Simulation summary

Within hybrid DFT (HSE06), Ag₁₆Ge₇O₂₁(CO₃) [No. 1] (nonmagnetic calculation) is found to have a calculated electronic band gap of 1.4 eV. KCu₂VSe₄ [No. 40] was studied in DD-r²SCANH with spin-orbit coupling, where its DD-r2SCANH minimum direct gap minus fundamental gap equals 0.05 eV. Within DFT (r2SCAN), the (112̄1) surface of BaAu₅ [No. 191] is found to have a workfunction of 3.8 eV. FeCoSi₂ [No. 4] was studied in DFT-PBEsol, where its magnetic moment equals 0.2 μB/atom. Within hybrid DFT (HSE06), Sr₃Ga₂N₄ [No. 52] is found to have a calculated smallest direct gap of 2.82 eV. Y at infinite dilution in Hf₂Nb₂Rh [No. 139] was studied in DFT (r2SCAN), where its Y solution enthalpy equals 0.75 eV, its Y solution enthalpy at saturation equals 0.88 eV and its V(cell with one Y solute) − V(pristine cell) equals 6.0 Å³. Within the study of a defect (r²SCAN+rVV10, against HSE06's band edges), Zn_In in In₄Sb₃As [No. 215] is found to have a formation energy of the defect with the Fermi level at mid-gap, under growth conditions that favour it of 0.28 eV. The (010) surface of Pd3Sn2Sb [Cmcm] was studied in RPBE, where its specific surface energy equals 0.6 J/m^2. Nb₂Te₃ [No. 12] (nonmagnetic calculation) was studied in r²SCAN+rVV10, where its ΔE_f equals -0.5 eV atom⁻¹. Within r²SCAN+rVV10, Li14MgAu [Amm2] is found to have an atomic volume of 19 Å³ per atom. Within r²SCAN+rVV10, the (0 0 1) surface of Hg₃TeS₂ [No. 44] is found to have a specific surface energy of 0.3 J/m^2. Within DFT (r2SCAN), a dilute Nb solute in HfZr3N4 [R-3m] is found to have a Nb solution enthalpy of -1.35 eV, a Nb solution enthalpy at saturation of 0.12 eV and a V(cell with one Nb solute) − V(pristine cell) of -1.5 Å³. Within revTPSS, Ba₅Zn₆ [No. 65] is found to have an atomic volume of 32 Å³ per atom. Within DFT (r2SCAN), barium tellurate (BaTeO₄) [No. 14] is found to have a ΔE_f of -1.9 eV atom⁻¹. Within hybrid DFT (HSE06), Mg₃ZnTe₄ [No. 215] is found to have a calculated smallest direct gap of 2.78 eV and a calculated fundamental gap including spin–orbit effects of 2.49 eV. The (010) surface of Ag2ZnSnTe2S2 [Fmm2] was studied in RPBE (remark: relaxed again to a volume 10% larger than its try's), where its RPBE ΔE_ads(*H) equals -0.26 eV. Within DFT (r2SCAN), the (1 0 0) surface of La₂Rh₃Al₅ [No. 72] is found to have a workfunction of 2.4 eV. Within a hydrogen-like model (on r²SCAN's band mass), Liᵢ in chalcopyrite BeSnP₂ (remark: a hydrogen-like estimate) is found to have a donor depth below E_c of 0.04 eV and a depth of the defect's deepest level from the nearer band edge of 0.04 eV. chalcopyrite silver indium telluride (nonmagnetic calculation) was studied in r²SCAN+rVV10, where its atomic volume equals 33 Å³ per atom. Measurements on AgInTe2 (I-42d) find a volume of 33.02 Å³/atom (diffraction). Mn₂₃B₆ [No. 225] was studied in DFT (r2SCAN), where its ΔE_f equals -0.2 eV atom⁻¹. cerium monosilicide (CeSi) [No. 62] was studied in r²SCAN+rVV10, where its atomic volume equals 24 Å³ per atom. Measurements on it find a volume of 24.42 Å³/atom (diffraction). Sr2As2O7 [C2/m] was studied in hybrid DFT (HSE06), where its calculated electronic band gap equals 5.5 eV. Within an optimally tuned hybrid, Ca₁₂(SO)(O₂)₅F₁₂ [No. 1] is found to have a calculated electronic band gap of 7.0 eV. The (1 1 0) surface of L10 PdAg was studied in DFT (r2SCAN), where its workfunction equals 4.8 eV.